Calculated properties

Mn1 Si2 Zr1 in Immm
functional: PBEsol
mean atomic volume: 14.2 Å3/atom
experiment: volume = 14.72 Å³/atom (diffraction)

tungsten diarsenide (WAs2) in C2/m
functional: r2SCAN
mean atomic volume: 17.0 Å3/atom

Sn3Sb4 in R-3m
functional: r2SCAN+rVV10
mean atomic volume: 29.2 Å3/atom

O3 Pr1 Ru1 in Pnma
functional: r2SCAN
mean atomic volume: 12.4 Å3/atom

Cu2 Se2 Sn1 Te2 Zn1 in C2
functional: r2SCAN+rVV10
mean atomic volume: 25.4 Å3/atom

barium zincate (BaZnO2) in P3121
functional: r2SCAN+rVV10
mean atomic volume: 16.6 Å3/atom
experiment: volume = 17.00 Å³/atom (diffraction)

Ge3 Te4 in R-3m
functional: r2SCAN
mean atomic volume: 28.1 Å3/atom

Fe3 O8 in R-3m
functional: r2SCAN+U
mean atomic volume: 10.8 Å3/atom

Li1 Mo1 S2 in P-1
functional: r2SCAN+rVV10
mean atomic volume: 15.2 Å3/atom
experiment: volume = 15.02 Å³/atom (diffraction)

iron tellurate (Fe2TeO6) in P42/mnm
functional: r2SCAN
mean atomic volume: 10.8 Å3/atom
experiment: volume = 10.69 Å³/atom (diffraction)

B4 Nb1 Ta2 in Immm
functional: r2SCAN
mean atomic volume: 10.4 Å3/atom

As4 Cd1 Mg1 Si2 in I-4
functional: r2SCAN+rVV10
mean atomic volume: 23.4 Å3/atom